Calculated properties

Q: What does vdW-DF2 give for Si3Ge2Sn(010) surface (Cm, No. 8) (8.0 Å film with H-terminated surfaces)?
A: The electron affinity is 3.71 eV.

Q: What does r2SCAN give for intermetallic La2PdNiCu(010) surface (P21/m, No. 11) (4.1 Å thin film)?
A: The density of states within about 0.2 eV of the Fermi level is 0.890 states/eV per atom.

Task: estimate the HSE06 result for the strontium silver fluoride SrAg6F8 (R-3, No. 148).
Answer: computed widest gap near the Fermi level 2.302 eV and computed gap between filled and empty levels 2.302 eV

Task: estimate the rVV10 result for a neutral sulfur vacancy (V_S) (site 4 of 4) in hafnium zirconium tantalum sulfide Hf2ZrTaS8 (P2/m, No. 10) (periodic cell with 24 atoms).
Answer: density of states within about 0.4 eV of the Fermi level 0.309 states/eV per atom

Task: estimate the WC result for a neutral Pb vacancy (next to 3 S and 3 Se) in Pb3SSe2 (P21/m) (24-atom cell, from the pure elements) (remark: doubtful: it includes the strain energy of another functional's geometry).
Answer: defect formation energy 2.38 eV

Q: What does PBEsol give for a boron substitutional on silicon (B_Si) (site 1 of 6) in SnSi6C4Ge3 (P1, No. 1) (1 of 18 replaced)?
A: The density of states within about 0.4 eV of the Fermi level is 0.162 states/eV per atom.

Task: estimate the MACE-MPA-0 (machine-learned potential) result for Y4SiAs2Se(100) surface (I-4m2, No. 119) (5.7 Å thin film).
Answer: surface energy 0.75 J/m2

Task: estimate the PBEsol result for the gallium aluminum arsenide Ga3AlAs4 (Amm2, No. 38).
Answer: volume 23.0 Å³/atom

Q: What does PET-OMat-S (machine-learned potential) give for intermetallic Au4Ag5 (I4/mmm, No. 139)?
A: The bulk modulus is 108 GPa.

Q: What does HISS give for a sheet of Cu2SnBr6 (R-3) (3 layers)?
A: The computed band gap is 2.17 eV.

Task: estimate the PBEsol result for a tin substitutional on carbon (Sn_C) (next to 1 Si and 3 W) in WSi2C3 (P3m1, No. 156) (16.7% Sn substitution).
Answer: density of states within about 0.4 eV of the Fermi level 0.348 states/eV per atom

Task: estimate the r2SCAN result for the (001) face of bismuth manganese oxide BiMnO3 (Pnma, No. 62) (10.8 Å thin film) (remark: doubtful: the gap is so narrow that the bands may be crossed or inverted).
Answer: computed band gap 0.14 eV
In the lab, bulk BiMnO3 (monoclinic distorted perovskite, C2/c) shows a band gap of 0.9 eV (powder, soft X-ray emission and absorption).

Q: What does PET-OMat-S (machine-learned potential) give for CrIn2Se2S2 (Imma, No. 74)?
A: The transverse speed of sound in a polycrystal is 1.954 km/s and the elastic Debye temperature is 225.8 K.

Q: What does r2SCAN give for intermetallic Co2Pt4Ni3 (C2/m, No. 12) (remark: doubtful: it includes the strain energy of another functional's geometry)?
A: The energy of formation is -0.12 eV/atom.

Q: What does vdW-DF2 give for Td-WTe2 (remark: doubtful: it includes the strain energy of another functional's geometry)?
A: The energy of formation is 0.26 eV/atom.
When it is measured, the formation enthalpy is -38 kJ/mol, or -0.131 eV/atom (single crystal, 298.15 K, fluorine combustion calorimetry).

Q: What does PET-OMat-S (machine-learned potential) give for a germanium substitutional on arsenic (Ge_As) (next to 1 As and 3 Re) in rhenium arsenide Re3As7 (Im-3m, No. 229) (1 of 28 replaced)?
A: The substitution energy is -0.03 eV.

Task: estimate the HSE06 result for an aluminum substitutional on zinc (Al_Zn) in intermetallic Pt2CuZn (P4/mmm, No. 123) (1 of 8 replaced) (remark: doubtful: the average over energy may be far from the value at the Fermi level itself, and can even change the other way).
Answer: density of states within about 0.4 eV of the Fermi level 0.273 states/eV per atom

Task: estimate the PET-OMat-S+D3(BJ) (machine-learned potential) result for a neutral native phosphorus interstitial (P_i) in ZnP2O4H4 (Pmma, No. 51) (pure-element reservoirs, 44-atom supercell).
Answer: defect formation energy 1.55 eV

Q: What does HSE06 give for the (001) face of lithium oxide LiO (Pnma, No. 62) (9.2 Å thin film)?
A: The surface energy is 0.91 J/m2.

Q: What does MACE-MPA-0 (machine-learned potential) give for Co4Pt3 (I4/mmm)?
A: The elastic constant C44 is 121.2 GPa, the Poisson's ratio (Hill average) is 0.308, the longitudinal speed of sound in a polycrystal is 5.084 km/s, the transverse speed of sound in a polycrystal is 2.676 km/s and the elastic Debye temperature is 376.9 K.

Q: What does r2SCAN give for BaAg2SnTe2SSe (P1, No. 1) (remark: doubtful: the cell and its end members may not have kept one structure)?
A: The energy of mixing from BaAg2SnS3Se and BaAg2SnTe3Se in the P1 structure is 12.49 meV/atom.

Q: What does r²SCAN+D3(BJ) give for a neutral aluminum vacancy (V_Al) (site 1 of 3) in InAl3N3P (Pm, No. 6) (pure-element reservoirs, 32-atom supercell)?
A: The defect formation energy is 6.52 eV.

Q: What does r2SCAN give for a hafnium substitutional on niobium (Hf_Nb) in titanium niobium aluminum carbide Ti3NbAl2C2 (P3m1, No. 156) (1 of 4 replaced)?
A: The substitution energy is -0.03 eV.

Q: What does HSE06 give for a chlorine substitutional on selenium (Cl_Se) (site 3 of 3) in Cd2Hg3Se3Te2 (Cm, No. 8) (1 of 9 replaced)?
A: The computed gap between filled and empty levels is 0.000 eV.